First-principles data

When ordered CrSe₀.₅Te₀.₅ [P4mm] is calculated with rev-vdW-DF2, the calculated band gap is 0.00 eV.
When CdGeI₄ [Pm] is calculated with HSE06@PBE, the calculated band gap is 2.58 eV.
We ran HSE06@PBE on an ordered Cd₀.₂₅Hg₀.₂₅Zn₀.₅S(112̄0) slab [P3m1] (thickness t = 4.0 Å) and found that its calculated band gap is 3.16 eV.
When a 2D sheet of Si₂CO₂ [I4̄m2] (layer count 2) is calculated with LDA, the calculated band gap is 2.69 eV.
As measured, bulk NiS (hexagonal NiAs-type, low-temperature phase, P63/mmc) has a band gap of 0.15 eV (single crystal, optical reflectivity). We ran PBEsol on a NiAs-type NiS(101̄0) slab (thickness t = 11.8 Å) and found that its calculated band gap is 0.00 eV.
Experiment gives bulk AlN (zincblende, F-43m) a band gap of 5.34 eV. We ran HSE06@PBE on a cubic AlN(110) slab [F4̄3m] (thickness t = 9.2 Å) and found that its calculated band gap is 3.99 eV.
Measurements on ZnTe (P63mc) find an optical gap of 3.13 eV (nanostructure, 1.5 nm, (11-20) face, UV-Vis absorption). We ran HSE06@PBE on a wurtzite ZnTe(112̄0) slab [P6₃mc] (thickness t = 6.4 Å) and found that its calculated band gap is 2.70 eV.
In the lab, Si (Fd-3m) shows a band gap of 1.11 eV (diamond, 298 K). When diamond cubic Si [Fd3̄m] is calculated with PBEsol, the calculated band gap is 0.50 eV.